Calculated properties

compound, symmetry, system, experiment, method, remark, result
cubic CGe3Si4, "P-43m, No. 215", -, -, MACE-MPA-0 (machine-learned potential), -, maximum zone-centre vibrational frequency of the computational cell 436.7 cm-1; mixing enthalpy with respect to F-43m SiGe and F-43m SiC 259.0 meV atom⁻¹
rhombohedral Cd2O6SnTi, "R3, No. 146", "neutral interstitial H (H(i)), 40-atom cell, chemical potentials of the pure elements", -, LAK, doubtful: it includes the strain energy of another functional's geometry, formation enthalpy 1.5 eV
AuInGa, F-43m, -, -, PBEsol+D3(BJ), doubtful, D(E) averaged from about 0.4 eV below to about 0.4 eV above E_F 0.302 states/eV per atom
eta-AuSn4(001) surface, "Ccce, No. 68", film thickness 6.5 Å, -, PBE, doubtful: it includes the strain energy of another functional's geometry, specific surface energy 0.4 J/m²
orthorhombic MoO3, -, "free-standing 2D crystal, 1 layer thick", MoO3 (Pnma): electron affinity = 6.4 eV, vdW-DF2, -, electron affinity 7.0 eV
rhombohedral Ag3CuOS, "R3m, No. 160", -, -, PBE, -, calculated VBM–CBM gap 0.6 eV
Sn3Ge3N8, P-6, -, -, optB88-vdW, -, calculated largest energy gap near the Fermi level 0.614 eV; calculated E_gap (HOMO-LUMO) 0.614 eV
InGa2Al2P5, Imm2, "(100) surface, 7.8 Å film", -, LDA, -, ionization energy 5.5 eV
trigonal HfMoSe3Te, "P3m1, No. 156", -, -, rev-vdW-DF2, -, a-axis length 3.480 angstrom; lattice constant c 13.43 angstrom
cubic ReRuTa2, "Fm-3m, No. 225", -, -, PBE, -, volume 16 A^3/atom
monoclinic GeO4Si(001) surface, "P2_1, No. 4", film thickness 21.1 Å, -, PBE0@PBE, -, calculated VBM–CBM gap 5.6 eV
hexagonal CuIr, "P-6m2, No. 187", "neutral missing Cu atom (VCu), supercell size: 36 atoms, chemical potential limit: Cu-rich", -, PET-OMat-S (machine-learned potential), -, formation enthalpy 1.1 eV
ZrSSe, P63mc, "sheet, 4 layers", -, r2SCAN, doubtful, electron affinity 5.7 eV
orthorhombic Ba2Sn(010) surface, "Pnma, No. 62", film thickness 5.7 Å, -, PBE, -, mean nearest-neighbour distance 3.420 angstrom; height difference between the highest and lowest nuclei in the film 3.280 angstrom; min. internuclear distance 3.420 angstrom
rock salt BrCs, -, -, -, MACE-MPA-0 (machine-learned potential), -, volume 49 A^3/atom
tetragonal Al5AsP4, "I-4, No. 82", "neutral antisite Al on the As sublattice (AlAs), 40 atoms/cell", -, r2SCAN, -, total magnetization of the cell 1.999 μB; largest local spin magnetic moment μ_spin 0.182 μB
monoclinic AsGa2P, "P2, No. 3", "neutral antisite As on the P sublattice (AsP) (site 2 of 2), 32-atom cell, chemical potentials of the pure elements", -, PBEsol, -, formation enthalpy 0.2 eV
trigonal AlAs2Ga5N4, "P3m1, No. 156", "O at the N position (ON) (site 2 of 4), site fraction 1/12", -, PBEsol, -, energy of substitution -1.2 eV
orthorhombic O2V(010) surface, "Pnma, No. 62", film thickness 5.8 Å, -, PBE, -, specific surface energy 0.2 J/m²
Heusler Co2FeSi, -, "Ru at the Fe position (RuFe), site fraction 1/8", -, PBEsol, -, largest local spin magnetic moment μ_spin 2.733 μB
trigonal AlBN2(11-20) surface, "P3m1, No. 156", film thickness 4.3 Å, -, PBEsol+D3(BJ), doubtful: it includes the strain energy of another functional's geometry, specific surface energy 2.0 J/m²
monoclinic BiGe2SbSe4Te, "Cm, No. 8", -, -, PBEsol, doubtful: it includes the strain energy of another functional's geometry, mixing enthalpy with respect to Cm Ge2BiSbTe5 and Cm Ge2BiSbSe5 12.24 meV atom⁻¹
orthorhombic CoFe2Ni(110) surface, "Pmmm, No. 47", film thickness 8.1 Å, -, LDA, -, D(E) averaged from about 0.2 eV below to about 0.2 eV above E_F 1.171 states/eV per atom; spin polarization around the Fermi energy -47.46 %; largest local spin magnetic moment μ_spin 2.752 μB
tetragonal Ge2W, "I4/mmm, No. 139", -, -, LDA, -, D(E) averaged from about 0.4 eV below to about 0.4 eV above E_F 0.290 states/eV per atom
LiRh2Si2, P4/mbm, -, -, LDA, -, D(E) averaged from about 0.4 eV below to about 0.4 eV above E_F 0.257 states/eV per atom
rhombohedral AlInO3, "R32, No. 155", "neutral missing In atom (VIn), 40 atoms/cell", -, revPBE, -, total magnetization of the cell 3 μB; largest local spin magnetic moment μ_spin 0.491 μB
monoclinic CdO7V2Zn, "C2, No. 5", -, -, SevenNet-0 (machine-learned potential), -, arithmetic mean of the Voigt and Reuss shear moduli 14.76 GPa; E_VRH 42.00 GPa; maximum zone-centre vibrational frequency of the computational cell 877.8 cm-1; VRH Poisson's ratio 0.423; polycrystalline P-wave velocity 5.068 km/s; transverse acoustic velocity v_T in polycrystalline form 1.848 km/s
In3GaSe4, P3m1, -, -, rev-vdW-DF2, -, ΔH_f -0.5 eV/atom
L10 FeNi(110) surface, "P4/mmm, No. 123", film thickness 10.5 Å, -, PBEsol, doubtful, spin polarization around the Fermi energy -60.66 %
tetragonal Al8GeP7, "P-4m2, No. 115", well-separated dopants, -, r2SCAN, -, calculated largest energy gap near the Fermi level 1.103 eV; calculated E_gap (HOMO-LUMO) 0.000 eV
orthorhombic Ba2Cu3O7Sm, "Pmmm, No. 47", -, "a = 3.85, b = 3.906, c = 11.734 Å (diffraction, on the paper's own axes)", PBEsol, -, a-axis length 3.803 angstrom; unit-cell parameter b 3.875 angstrom; lattice constant c 11.53 angstrom
KCl, Pm-3m, "Rb substituting for K, 1 in 16", -, MACE-MPA-0 (machine-learned potential), -, energy of substitution 0.0 eV